{"compound": "antimony tritelluride", "system": "two-dimensional structure", "method": "LDA", "electron band mass [mₑ]": 0.10}
{"compound": "CsV2P2", "space_group": "I4/mmm", "method": "PBE", "calculated energy gap [eV]": 0.00}
{"compound": "HfVMoSi6", "space_group": "P2", "method": "LDA", "calculated energy gap [eV]": 0.00}
{"compound": "zinc blende manganese arsenide", "method": "MS2", "remark": "doubtful: it includes the strain energy of another functional's geometry", "ΔEf [eV per atom]": 0.12, "expt.": "MnAs (P63/mmc): formation enthalpy = -14 kcal/mol, or -0.304 eV/atom (298 K)"}
{"compound": "In2GaBN4", "space_group": "P3m1", "method": "PBEsol", "ρ [g/cc]": 6.329, "mean nearest-neighbour (NN) spacing [Å]": 1.847, "lattice parameter a [Å]": 3.222, "lattice parameter c [Å]": 10.69, "⟨d⟩ from the B site to its 4 NNs [Å]": 1.815}
{"compound": "body-centered cubic tungsten", "method": "r²SCAN", "electronic density of states at the Fermi level N(EF) [states/eV per atom]": 0.352}
{"compound": "α-cristobalite germanium oxide", "method": "PBE+D3(BJ)", "total-energy difference E − E_P6222 [meV atom⁻¹]": -72.84}
{"compound": "ordered Sn1.5Ge1.5N4", "space_group": "Pm", "system": "(001)-plane biaxial strain: +0.75%", "method": "BLYP", "electron band mass [mₑ]": 0.16}
{"compound": "ordered Sc0.75In0.25N", "space_group": "C2/m", "system": "C2/m ordering, 46% unlike pairs", "method": "r²SCAN", "lattice parameter a [Å]": 11.16, "lattice constant b [Å]": 6.423, "lattice parameter c [Å]": 5.581, "ρ [g/cc]": 5.383, "mean nearest-neighbour (NN) spacing [Å]": 2.251, "interaxial angle β in the conventional cell [deg]": 109.5}
{"compound": "NaPBr4", "space_group": "Cmcm", "method": "PBE+D3(BJ)", "ΔEf [eV per atom]": -0.78}
{"compound": "Ta3GeSn2", "space_group": "P3m1", "method": "PBE", "average volume per atom [Å^3/atom]": 23.1}
{"compound": "GaVC2", "space_group": "P3m1", "method": "PET-OMAD-S (machine-learned potential)", "remark": "without LO-TO splitting", "highest-frequency Γ mode without LO–TO splitting [1/cm]": 838}
{"compound": "sodium bismuth fluoride", "space_group": "R-3m", "method": "LDA", "ΔEf [eV per atom]": -2.71}
{"compound": "ordered W0.5Mo0.5S2", "space_group": "P-6m2", "system": "(0001)-plane biaxial strain: +3%", "method": "PET-OMat-S+D3(BJ) (machine-learned potential)", "average volume per atom [Å^3/atom]": 18.4}
{"compound": "TaVN2", "space_group": "Pmm2", "system": "-3% strain applied along the [100] axis", "method": "r²SCAN", "lowest zone-center optical phonon frequency (negative if imaginary) [1/cm]": 241.2}
{"compound": "Hg2PbP2", "space_group": "P-4m2", "method": "LAK", "density of states within about 0.2 eV of the Fermi energy [states/eV per atom]": 0.386}
{"compound": "magnesium metal", "space_group": "Fm-3m", "method": "MEAM (force field)", "Voigt–Reuss–Hill shear modulus [GPa]": 18.29, "isotropic Young's modulus in the Voigt–Reuss–Hill (VRH) scheme [GPa]": 47.06, "stiffness matrix element C11 [GPa]": 52.03, "stiffness matrix element C12 [GPa]": 29.13, "stiffness matrix element C44 [GPa]": 25.03, "Voigt-Reuss-Hill Poisson ratio ν_VRH": 0.287, "expt.": "Mg (P63/mmc): Poisson's ratio = 0.29 (polycrystal, 295 K); Mg (hcp, P63/mmc): shear modulus = 16.7 GPa (single crystal, minimum over crystal directions); Mg (hexagonal, P63/mmc): Young's modulus = 44.7 GPa (298 K)"}
{"compound": "AgCuBr2", "space_group": "R3m", "system": "+1.5% strain applied along the [0001] axis", "method": "PBE", "electron band mass [mₑ]": 0.14}
{"compound": "AuInS2", "system": "two-dimensional structure", "method": "PW91", "remark": "doubtful", "workfunction [eV]": 4.42}
{"compound": "ordered Hg0.5Zn0.5S", "space_group": "P63mc", "method": "TPSS", "direction-averaged hole mass mh (harmonic mean) [mₑ]": 0.225}
{"compound": "K4PtNi", "space_group": "R-3m", "system": "-1% strain applied along the [1-100] axis", "method": "PET-OMat-S (machine-learned potential)", "energy difference ΔE with respect to the unstrained lattice [meV atom⁻¹]": 0.110, "axial stress under uniaxial loading (tensile positive) [GPa]": -0.090}
{"compound": "Sr2HfSnO6", "space_group": "Fm-3m", "method": "PBE", "calculated lowest direct band-gap energy E_dir [eV]": 3.785}
{"compound": "ScPb2PSe6", "space_group": "Fm-3m", "system": "in the ScPb2PS6 lattice", "method": "PBEsol", "mean nearest-neighbour (NN) spacing [Å]": 2.485, "⟨d⟩ from the Se site to its 2 NNs [Å]": 2.339}
{"compound": "platinum ditelluride", "system": "two-dimensional structure, in-plane strain: +4%, biaxial", "method": "revPBE", "energy difference ΔE with respect to the unstrained lattice [meV atom⁻¹]": 34.88, "average in-plane stress (tensile positive) [N/m]": 2.839}